DFT results

## GaScB2N4 (I-4m2)
vdW-DF3-opt1 results
average volume per atom: 9.8 Å3/atom

## PdSnTeSe3 (P21), -2% uniaxial strain along [010]
PET-MAD-S 1.6 (machine-learned potential) results
average volume per atom: 27.3 Å3/atom

## C6H8Al2O4 (P-1)
rVV10 results
average volume per atom: 9.8 Å3/atom

## CuAl2PTe2 (I-4m2)
PET-MAD-S 1.6+D3(BJ) (machine-learned potential) results
average volume per atom: 24.5 Å3/atom

## Ti10TaNb (C2/m), biaxially strained by +3.6% in the (001) plane
HSE06 results
average volume per atom: 17.8 Å3/atom

## Zn4Te3S (Amm2)
OFR2 results
average volume per atom: 26.7 Å3/atom

## C4H4TlI3N2 (P-1)
r²SCAN+rVV10 results
average volume per atom: 20.3 Å3/atom

## Ruddlesden–Popper Sr3Ti2O7, biaxially strained by -4.5% in the (110) plane
rigid-ion Morse (force field) results
average volume per atom: 12.3 Å3/atom
experimental value: unstrained Sr3Ti2O7 (I4/mmm): volume = 12.92 Å³/atom (diffraction)

## Zr2WReS8 (Pmm2)
rev-vdW-DF2 results
average volume per atom: 19.7 Å3/atom

## CsK2Cr3Te6 (C2/m), ferromagnetic (001) sheets with alternating magnetization
r2SCAN results
average volume per atom: 31.0 Å3/atom

## Cs2KMoCl6 (Fm-3m)
HSE06 results
average volume per atom: 32.6 Å3/atom

## Hf2TiSe4Te2 (Cm)
r²SCAN+D3(BJ) results
average volume per atom: 26.1 Å3/atom

## IF5 (Cmc21), +1% biaxial strain in the (001) plane
rev-vdW-DF2 results
average volume per atom: 16.9 Å3/atom
experimental value: unstrained IF5 (C2/c): volume = 15.91 Å³/atom (diffraction)

## Cl (C2/m)
HSE06+D3(BJ) results
average volume per atom: 29.8 Å3/atom
experimental value: Cl (Cmce): volume = 28.86 Å³/atom (113 K, diffraction)

## Mg2Pb2SSe3 (P3m1)
LDA results
average volume per atom: 29.5 Å3/atom

## Cd2Sn2PSb3 (C2), biaxially strained by -2.4% in the (001) plane
PBEsol results
average volume per atom: 30.9 Å3/atom

## BeMg3S2Se2 (R3m)
HSE06 results
average volume per atom: 22.2 Å3/atom

## Pb4Fe3O8Cl (P4/mmm), at a pressure of 12 GPa
r2SCAN results
average volume per atom: 13.2 Å3/atom
experimental value: Pb4Fe3O8Cl (P4mm) at ambient pressure: volume = 14.70 Å³/atom (diffraction)

## ZrTeSe (P1), P1 order with 54% unlike pairs
PBEsol results
average volume per atom: 23.3 Å3/atom

## Ca2TlGaN2 (P4mm)
PBEsol results
average volume per atom: 17.1 Å3/atom

## BiGa2FeO6 (R3)
PBEsol results
remark: not the ground state
average volume per atom: 11.0 Å3/atom

## rutile MgF2 (P42/mnm)
TM results
average volume per atom: 10.8 Å3/atom
experimental value: volume = 10.88 Å³/atom (diffraction)

## Zn4SiGe3As8 (C2)
PBEsol results
average volume per atom: 22.3 Å3/atom

## Co5Ni2Ge4 (P3m1)
r2SCAN results
average volume per atom: 12.2 Å3/atom

## AsI2 (P-1)
PET-OMAD-S+D3(BJ) (machine-learned potential) results
average volume per atom: 31.9 Å3/atom

## MgIn2SeSTe2 (P1), P1 site ordering, fraction of unlike pairs = 50%
r2SCAN results
average volume per atom: 31.7 Å3/atom

## TiCo4Al3 (I4/mmm)
EAM (force field) results
average volume per atom: 13.5 Å3/atom

## MnHgCl2 (C2/m)
PBEsol results
average volume per atom: 25.5 Å3/atom

## C18H10Br2N2O4 (P21/c)
rVV10 results
average volume per atom: 10.6 Å3/atom
experimental value: volume = 11.17 Å³/atom (298 K, diffraction)

## HfRh6Ga (P4/mmm)
PET-OMat-S (machine-learned potential) results
average volume per atom: 14.8 Å3/atom

## Zr2BiN (P63/mmc)
SevenNet-0 (machine-learned potential) results
remark: doubtful: it relaxed to a cell whose proportions differ from the given one's by over 8%
average volume per atom: 18.4 Å3/atom

## TaZnAl2 (P4/mmm)
r2SCAN results
average volume per atom: 15.2 Å3/atom